formula	symmetry	system	method	remark	result	experiment
WVS2Te2	No. 156	+1.5% equibiaxial strain in (0001)	PBE+D3(BJ)	-	strain normal to the (0001) plane -0.581 %	-
dicesium oxide	No. 62	-	r²SCAN	-	volume 31 Å³ per atom	Cs2O (R-3m): volume = 33.10 Å³/atom (diffraction)
wurtzite magnesium monoxide	-	at 3 GPa	PW91	-	electron effective mass 0.36 electron masses	-
Sc2Ge2Te5	No. 164	P-3m1 chemical order, 14% hetero-pairs	rev-vdW-DF2	-	formation energy -0.7 eV per atom	-
aluminium antimonide	No. 216	-	r²SCAN	-	volume 30 Å³ per atom	volume = 28.86 Å³/atom (diffraction)
Ga4SeS3	-	sheet, +0.8% uniaxial strain in its plane, at right angles to a shortest lattice vector	r2SCAN+D3(BJ)	doubtful	hole mass (harmonic mean over directions) 2.692 m_e	-
TaNbO5	No. 31	-1.5% equibiaxial strain in (010)	PET-MAD-S 1.6+D3(BJ) (machine-learned potential)	-	energy relative to the unstrained cell 7.801 meV/atom; mean in-plane stress, positive in tension -6.093 GPa	-
Pb2SbI	No. 156	-	PET-MAD-S 1.6 (machine-learned potential)	-	volume 41 Å³ per atom	-